{"formula": "Pt3Tl", "sg": "Pm-3m", "xc": "r²SCAN", "formation energy per atom [eV atom⁻¹]": -0.05}
{"formula": "CaZrSi", "sg": "P4/nmm", "xc": "r²SCAN", "formation energy per atom [eV atom⁻¹]": -0.52}
{"formula": "SrZn₂", "sg": "P6̄2m", "xc": "r²SCAN", "formation energy per atom [eV atom⁻¹]": -0.14}
{"formula": "clinoenstatite (MgSiO₃)", "xc": "r2SCAN0", "formation energy per atom [eV atom⁻¹]": -3.13, "lab value": "formation enthalpy -1545 kJ/mol (enstatite (monoclinic), 298 K)"}
{"formula": "LiNiPtO4", "sg": "Imma", "xc": "r2SCAN+U", "formation energy per atom [eV atom⁻¹]": -1.23}
{"formula": "Sc4Rh7Si6", "sg": "I4/mmm", "xc": "r²SCAN", "formation energy per atom [eV atom⁻¹]": -1.05}
{"formula": "Al2V6O9", "sg": "C2/m", "xc": "r2SCAN+U", "formation energy per atom [eV atom⁻¹]": -2.36}
{"formula": "ScMgRuAu", "sg": "F4̄3m", "xc": "r²SCAN", "formation energy per atom [eV atom⁻¹]": -0.50}
{"formula": "Ag₂BaTiS₄", "sg": "Fddd", "xc": "PBE", "formation energy per atom [eV atom⁻¹]": -1.09}
{"formula": "CeCr2B6", "sg": "Immm", "xc": "PBE", "formation energy per atom [eV atom⁻¹]": -0.62}
{"formula": "RaNiI₆", "sg": "R3̄m", "xc": "r2SCAN+rVV10", "formation energy per atom [eV atom⁻¹]": -0.77}
{"formula": "ordered SrSe₀.₂₅S₀.₇₅", "sg": "C2/m", "xc": "r2SCAN+rVV10", "formation energy per atom [eV atom⁻¹]": -2.46}
{"formula": "Sr₂AlOsO₆", "sg": "Fm3̄m", "xc": "HSE06", "formation energy per atom [eV atom⁻¹]": -2.43}
{"formula": "NaNi₂AlO₆", "sg": "C2/c", "xc": "r2SCAN+rVV10", "formation energy per atom [eV atom⁻¹]": -1.73}
{"formula": "BiSI", "sg": "P3m1", "xc": "r2SCAN+D4", "formation energy per atom [eV atom⁻¹]": -0.46, "lab value": "BiSI (Pnma): formation enthalpy -121.2 kJ/mol (powder, 298 K, EMF with an ionic-liquid electrolyte)"}
{"formula": "CoGeO3(OH)", "sg": "P21", "case": "no spin", "xc": "r²SCAN", "formation energy per atom [eV atom⁻¹]": -1.45}